DFT results

## O8SeTe3 (C2, #5), pressure: 2 GPa
DFT-HSE06 results
average volume per atom: 14.3 A^3/atom
observed: O8SeTe3 (P-1) at ambient pressure: volume 14.64 Å³/atom (diffraction)